In experiments on H4B2O4 (P21/c), the volume is 8.98 Å³/atom (273 K, diffraction). According to r²SCAN, H4B2O4 (P21/c) has a V/N of 9.0 Å³/atom.

According to revPBE, scheelite-type BaMoO4 has an optical permittivity ε_opt of 3.36.

Experiment gives SiI4 (Pa-3) a = 11.98 Å (diffraction). According to BEEF-vdW, SiI4 (Pa-3) has an a of 12.741 angstrom.

Experimentally, Te3Tl2 (Cc) has a volume of 32.91 Å³/atom (diffraction). According to GGA-PBEsol, Te3Tl2 (Cc) has a V/N of 33.4 Å³/atom.

At the r2SCAN+D3 level, LiInS2 (Pna21) shows an E_f of -1.14 eV/atom.

According to PBE0, LiSrAl3N4 (P-1) has an a of 5.827 angstrom, a unit-cell edge length b of 7.460 angstrom, a c of 9.900 angstrom, a lattice angle α of 83.62 deg, a ∠(a, c) of 76.82 deg and a γ of 79.59 deg.

In experiments on CdCO3 (R-3c), a = 4.92, c = 16.298 Å (calcite type (otavite), 299 K, X-ray diffraction). At the BEEF-vdW level, otavite (CdCO3) (R-3c) shows an a of 5.018 angstrom and a c of 16.774 angstrom.

At the GGA-PBEsol level, RbPSe6 (Pca21) shows an E_f of -0.33 eV/atom.